Crystal	Space group	System	observed	Theory	Calculated minimum direct energy gap [eV]
2H-S2Sn	P-3m1	-	smallest direct gap = 2.88 eV (CdI2 type (C6), direct transition, optical absorption)	DFT (LDA)	1.695
BiInNb2O8	I-4	-	-	M06-SX	4.737
PdS6Zr2	P-1	at the lattice parameters of Ti2PdS6	-	SCAN0	1.709
anatase O2Ti	-	ε_biax = -1% in the (001) plane	unstrained O2Ti (anatase, I41/amd): smallest direct gap = 3.98 eV (experiment quoted from earlier work)	GFN1-xTB (tight binding)	1.801
Br2PdS6	P-1	-	-	DFT (LDA)	0.845
4H-SZn	-	-2% uniaxial strain parallel to [1-100]	unstrained SZn (4H, P63mc): band gap = 3.85 eV	DFT-HSE06	3.291
Cd5Mg2STe6	Cm	-	-	DFT-r2SCAN	1.474
BeCd5Te6	P3m1	+2.4% biaxial strain in the (11-20) plane	-	DFT (LDA)	0.365
rock-salt YN	Fm-3m	-0.8% biaxial strain in the (110) plane	unstrained YN (Fm-3m): smallest direct gap = 1.45 eV (powder, optical absorption edge)	GW (G₀W₀@r2SCAN)	1.182
Al2As2ORb2	C2/m	-	-	DFT-r2SCAN	2.365
Na2O4RbV	I-42m	-	-	DFT-HSE06	5.585
ClFH8N2	F-43m	external pressure of 2.5 GPa	-	DD-PBE0	9.444